r²SCAN+rVV10 predicts that MoWSe2Te2 (P2_1/m) has a density of states within about 0.4 eV of the Fermi level of 0.260 states/eV per atom. r2SCAN meta-GGA predicts that TlCo3N (Pm-3m) (no spin) has a density of states within about 0.4 eV of the Fermi level of 1.227 states/eV per atom and an energy relative to the ferromagnetic start of 222.3 meV per Co atom. DFT-LDA predicts that SnCu2Te3 (Cc) has a density of states within about 0.4 eV of the Fermi level of 0.258 states/eV per atom. r2SCAN meta-GGA gives Ni3HgO4 (Pm-3n) a density of states within about 0.4 eV of the Fermi level of 0.343 states/eV per atom. DFT-LDA gives V4Se3Te5 (P3m1) a density of states within about 0.4 eV of the Fermi level of 0.774 states/eV per atom, a spin polarisation near the Fermi level of -8.48 % and a largest spin moment on one atom of 0.545 μB. DFT-LDA gives Zr3Ta3C4Ge2 (P3m1) a density of states within about 0.4 eV of the Fermi level of 0.548 states/eV per atom. DFT (PBEsol) predicts that TaSiCSn (P3m1) has a density of states within about 0.4 eV of the Fermi level of 0.669 states/eV per atom. rev-vdW-DF2 gives NbW3S4Te4 (Pm) (-1.2% biaxial strain in the (010) plane) a density of states within about 0.4 eV of the Fermi level of 0.348 states/eV per atom. DFT-LDA predicts that InAgI4 (P-3m1) has a density of states within about 0.4 eV of the Fermi level of 0.721 states/eV per atom. DFT (PBEsol) predicts that T2-V5B2Si (+1.6% biaxial strain in the (100) plane, other dimensions held) has a density of states within about 0.4 eV of the Fermi level of 0.486 states/eV per atom, an energy relative to the unstrained cell of 9.928 meV/atom and a mean in-plane stress, positive in tension of 8.755 GPa. DFT (PBEsol) predicts that SnTa3Te6 (P6_3/mcm) (remark: doubtful) has a density of states within about 0.4 eV of the Fermi level of 0.376 states/eV per atom. DFT (PBEsol) gives oxyvanite (trivanadium pentoxide) (-3% biaxial strain in the (001) plane, other dimensions held) a density of states within about 0.4 eV of the Fermi level of 0.674 states/eV per atom, a spin polarisation near the Fermi level of 55.51 %, a largest spin moment on one atom of 1.389 μB and a mean in-plane stress, positive in tension of -12.39 GPa. Measurements on V3O5 (P2/c) find an ordered moment of 1.28 μB (for V, the largest among four V sites, at 1.5 K, by neutron diffraction, on a powder). DFT (PBEsol) gives Pt8GeSi7 (Cm) a density of states within about 0.4 eV of the Fermi level of 0.249 states/eV per atom. DFT (PBE) gives Ru4GePb (P-6) a density of states within about 0.4 eV of the Fermi level of 1.388 states/eV per atom, a spin polarisation near the Fermi level of -5.92 % and a largest spin moment on one atom of 0.276 μB. PBEsol+D3 predicts that Sn2S2SeTe (P3m1) (P3m1 order with 40% unlike pairs) has a density of states within about 0.4 eV of the Fermi level of 0.250 states/eV per atom. DFT (PBEsol) predicts that NbMo3O8 (C222) (remark: doubtful: the run may have ended in a false, metastable or unconverged electronic or spin state) has a density of states within about 0.4 eV of the Fermi level of 0.746 states/eV per atom, a spin polarisation near the Fermi level of 13.37 % and a largest spin moment on one atom of 1.574 μB. DFT (PBE) predicts that MnZnTe2 (C2/m) has a density of states within about 0.4 eV of the Fermi level of 0.439 states/eV per atom and a largest spin moment on one atom of 3.998 μB. vdW-DF gives ReMo3S6Se2 (P3m1) a density of states within about 0.4 eV of the Fermi level of 0.252 states/eV per atom. DFT-LDA predicts that TaVO4 (I-4m2) (no spin) has a density of states within about 0.4 eV of the Fermi level of 0.493 states/eV per atom. LAK predicts that V2W2Se3Te5 (P3m1) (no spin) (remark: doubtful) has a density of states within about 0.4 eV of the Fermi level of 0.467 states/eV per atom. DFT (PBEsol) gives TiNbAl2 (Amm2) a density of states within about 0.4 eV of the Fermi level of 0.674 states/eV per atom. DFT (PBEsol) predicts that Cr2CN (R-3m) (no spin) has a density of states within about 0.4 eV of the Fermi level of 1.230 states/eV per atom and an energy relative to the ferromagnetic start of 79.03 meV per Cr atom. DFT (PBEsol) predicts that VSiC2 (P3m1) has a density of states within about 0.4 eV of the Fermi level of 0.508 states/eV per atom. DFT (PBE) predicts that Nb6CP5 (P2/m) (at 6 GPa) has a density of states within about 0.4 eV of the Fermi level of 0.558 states/eV per atom.